KNb3O8 (Cmcm): theory against experiment

Volume
- experiment: 14.91 Å³/atom (diffraction)
- calculated, B3LYP: 15.58 Å³/atom
- calculated, r2SCAN+D3: 14.92 Å³/atom
- calculated, DFT (PBEsol): 15.02 Å³/atom
- calculated, vdW-DF3-opt2: 15.05 Å³/atom
- calculated, HSE06 hybrid DFT: 15.18 Å³/atom
- calculated, HSE06+D3: 14.65 Å³/atom
- calculated, RPBE: 16.31 Å³/atom
- calculated, DFT (PBE): 15.64 Å³/atom
- calculated, rVV10: 15.34 Å³/atom
- calculated, DFT-LDA: 14.38 Å³/atom
- calculated, revPBE+D3: 15.27 Å³/atom
- calculated, r2SCANh: 15.04 Å³/atom
- calculated, PBE0: 15.18 Å³/atom
- calculated, r2SCAN meta-GGA: 15.13 Å³/atom

Band gap
- experiment: 3.7 eV (powder)
- experiment: 3.06 eV (optical gap, solid-state synthesis, photocatalyst powder)
- calculated, MS2: 2.94 eV
- calculated, DFT-LDA: 2.67 eV
- calculated, mBJ, on the r2SCAN structure: 3.49 eV
- calculated, AM05: 2.68 eV
- calculated, HSE06 hybrid DFT: 4.20 eV
- calculated, DD-RSH-CAM with spin-orbit coupling, on the r2SCAN structure: 5.69 eV
- calculated, DD-RSH-CAM with spin-orbit coupling: 5.69 eV
- calculated, DFT (PBEsol): 2.66 eV
- calculated, BEEF-vdW: 2.67 eV
- calculated, PBE0: 4.97 eV
- calculated, DFT (PBE): 2.64 eV
- calculated, HSE06 with spin-orbit coupling, on the r2SCAN structure: 4.12 eV
- calculated, HISS, on the r2SCAN structure: 4.91 eV
- calculated, vdW-DF3-opt2: 2.65 eV